Simulation summary

Q: What does LDA give for the TiPdSi2(1 0 0) surface (space group Pmn21, No. 31) (3.9 Å film)?
A: The electron work function is 4.7 eV.

Q: What does HSE06+D3(BJ) give for the t-tellurium(0001) surface (6.0 Å film)?
A: The electron affinity (EA) is 5.3 eV.
In experiments on Te (P3121), the electron affinity is 4.6 eV.

Task: estimate the r2SCAN+D4 result for N substituting for O (site 3 of 3) in SiO2 (space group Ima2) (4.17% N).
Answer: calculated largest Eg near the Fermi energy 3.810 eV and calculated E_LUMO − E_HOMO 1.778 eV
Measurements on undoped SiO2 (amorphous, fused silica) find a band gap of 9.0 eV (298 K).

Task: estimate the GGA-PBE result for the LiSbSe2(0 1 0) surface (space group Cm, No. 8) (8.4 Å film) (remark: doubtful: it includes the strain energy of another functional's geometry).
Answer: specific surface energy 0.2 J/m2

Q: What does r²SCAN give for Sn substituting for In in Y2Sc2InN5 (space group R3m, No. 160) (1 in 4)?
A: The length of lattice vector a is 3.326 angstrom, the c-axis lattice parameter is 40.43 angstrom, the doped-site bond distance d_avg, averaged over the 6 nearest neighbours is 2.273 angstrom and the volume change per atom is -0.460 %.

Task: estimate the GGA-PBE result for the IrCo2Al(0 1 0) surface (space group Immm, No. 71) (6.1 Å film).
Answer: DOS within ~0.2 eV of EF 0.977 states/eV per atom, spin polarization near the Fermi level -49.67 % and largest single-site spin moment (m_max) 1.792 Bohr magnetons

Q: What does GGA-PBE give for Ti3Ge2Si4 (space group C222, No. 21)?
A: The DOS within ~0.4 eV of EF is 0.441 states/eV per atom.

Q: What does GGA-PBEsol give for the SnSi4C2Ge3(0 1 0) surface (space group Cm, No. 8) (3.6 Å film)?
A: The electron affinity (EA) is 4.0 eV.

Task: estimate the r²SCAN result for the (100) surface of LaPd2Sb2 (space group P4/nmm) (9.3 Å film).
Answer: calculated band gap Eg 0.0 eV
Measurements on bulk LaPd2Sb2 (CaBe2Ge2 type, P4/nmm) find a band gap of 0 eV (a metal, no gap).

Task: estimate the HSE06@PBE result for the neutral Sn self-interstitial in NaSnP (space group P63mc, No. 186) (24-atom cell).
Answer: calculated largest Eg near the Fermi energy 0.653 eV and calculated E_LUMO − E_HOMO 0.653 eV
When undoped NaSnP (P63mc) is measured, the optical gap is 0.95 eV (from a Tauc plot for an indirect gap, at an unstated temperature, by diffuse reflectance).

Task: estimate the GGA-PBEsol result for HfRuTiN3 (space group Imm2, No. 44).
Answer: length of lattice vector a 3.125 angstrom, b-axis lattice constant 4.142 angstrom, c-axis lattice parameter 9.870 angstrom, theoretical density 9.605 g/cm³, nearest-neighbor distance averaged over all atoms 2.070 angstrom and minimum nearest-neighbour distance 2.013 angstrom

Q: What does LDA give for the (110) surface of CoNiSi2 (space group Pmm2) (8.6 Å film)?
A: The DOS within ~0.2 eV of EF is 0.550 states/eV per atom and the largest single-site spin moment (m_max) is 0.000 Bohr magnetons.